PBE gives MnFeNi2 [C2/m] ([100] axis strained uniaxially by +1%) (remark: not the ground state) a V/N of 11.3 Å³ per atom. LDA gives ordered Cd0.5Zn0.5Te [P3m1] a theoretical lowest direct band-gap energy E_dir of 0.768 eV. PBEsol predicts that ordered Cd0.5Zn0.5S0.5Se0.5 [Pmm2] has an enthalpy of formation of -0.66 eV atom⁻¹. SevenNet-l3i5 (machine-learned potential) predicts that scotlandite (PbSO3) has an enthalpy of formation of -1.30 eV atom⁻¹. As measured, PbSO3 (phase not stated) has a formation enthalpy of -669.9 kJ/mol (298 K). mBJ gives Mg6TeSO12 [R-3] (remark: doubtful) a hole effective mass mh* harmonically averaged over directions of 7.274 m0. PBEsol predicts that ThGeSe [I4/mmm] has a theoretical VBM–CBM gap of 0.00 eV. PBE gives Hf2CN [P4/mmm] ((001) in-plane biaxial strain of -2.4%) (remark: without LO-TO splitting) an ω_max(Γ) of 598 cm^-1. GFN1-xTB (tight binding) predicts that WMoS4 [P-6m2] (remark: doubtful: it relaxed to a cell whose proportions differ from the given one's by over 8%) has a theoretical VBM–CBM gap of 0.93 eV. When WMoS4 (alloy, P63/mmc) is measured, the band gap is 1.4 eV (photoluminescence at ambient conditions). PBE predicts that anatase HfO2 [I41/amd] has a shear sound speed (polycrystalline) of 2.468 km s⁻¹ and a Debye temperature (elastic) of 342.8 K. Measurements on HfO2 (P21/c) find a Debye temperature of 484 K (polycrystal, from elastic constants, from sonic-resonance elastic moduli). SevenNet-l3i5 (machine-learned potential) gives Cu2PdSn [Fm-3m] an enthalpy of formation of -0.15 eV atom⁻¹. r2SCAN predicts that PtPdTe4 [P21/c] (uniaxial strain ∥ [001]: +2.4%, transverse dimensions constant) has an average nearest-neighbor distance of 2.745 Å, a min. Te–1NN distance of 2.736 Å and a distance from tellurium to the furthest atom in its first coordination sphere of 3.064 Å. PBEsol gives ZrW3N4 [C2/m] a volumetric mass density of 13.79 g cm⁻³, an average nearest-neighbor distance of 2.111 Å, a cell length a of 10.24 Å, a b of 2.959 Å, a c-axis lattice parameter of 5.763 Å and a lattice angle β of the conventional cell of 105.5 degrees. HSE06@PBE predicts that ordered Mg0.5Cd0.5Te [P3m1] has a theoretical VBM–CBM gap of 1.95 eV. HSE06 gives ordered Ga0.5Al0.5As0.5Sb0.5 [P3m1] ((0001) plane strained biaxially by +2%, remaining dimensions unchanged) a theoretical lowest direct band-gap energy E_dir of 0.896 eV. PBEsol gives H4NF [P63mc] (+1% biaxial strain in the (0001) plane, other dimensions held) an effective mass of electrons of 0.55 m0. PBEsol predicts that InLi3O2 [Cmme] has a volumetric mass density of 3.355 g cm⁻³, an average nearest-neighbor distance of 1.930 Å, a cell length a of 5.923 Å, a b of 7.515 Å, a c-axis lattice parameter of 7.455 Å and a mean distance d_avg of the 2 nearest atoms from the Li site of 1.888 Å. MACE-MPA-0+D3(BJ) (machine-learned potential) gives rhombohedral WS2 ([11-20] axis strained uniaxially by +0.8%) a V/N of 17.8 Å³ per atom. Experimentally, unstrained WS2 (R3m) has a volume of 17.74 Å³/atom (diffraction). r2SCAN predicts that AgAuSn8 [C222] has a V/N of 25.6 Å³ per atom. r2SCAN gives HfTa4W2C7 [R3m] an enthalpy of formation of -0.53 eV atom⁻¹. LDA predicts that Sc3BBi [Pm-3m] has a density of electronic states g(E) within roughly 0.2 eV on either side of the Fermi level of 0.491 states/eV per atom, a Hill-averaged shear modulus GH of 70.60 GPa, a Young's modulus (Voigt–Reuss–Hill average) of 167.6 GPa, a second-order elastic constant C11 of 206.6 GPa, a second-order elastic constant C12 of 30.64 GPa and a second-order elastic constant C44 of 60.92 GPa. LDA predicts that ordered Ga0.75Al0.25N [P3m1] ((0001) in-plane biaxial strain of +1%) has a V/N of 11.1 Å³ per atom. rev-vdW-DF2 gives ordered NiCl1.5Br0.5 [C2/m] ((001) plane strained biaxially by +3%, remaining dimensions unchanged) a net magnetization of 0.67 μB/atom. PBEsol gives SrSi2 [Pnma] a V/N of 24.6 Å³ per atom. When SrSi2 (P4332) is measured, the volume is 23.04 Å³/atom (diffraction). PBEsol predicts that SnZnSSe [R3m] has a hole effective mass mh* harmonically averaged over directions of 0.214 m0.